SrCu2Ge2 (I4/mmm): theory against experiment

Lattice constant c
- lab: 10.31 Å
- calculated, r²SCAN: 10.2 Å
- calculated, GGA-PBEsol: 10.16 Å

Lattice constant a
- lab: 4.28 Å
- calculated, r²SCAN: 4.25 Å
- calculated, GGA-PBEsol: 4.219 Å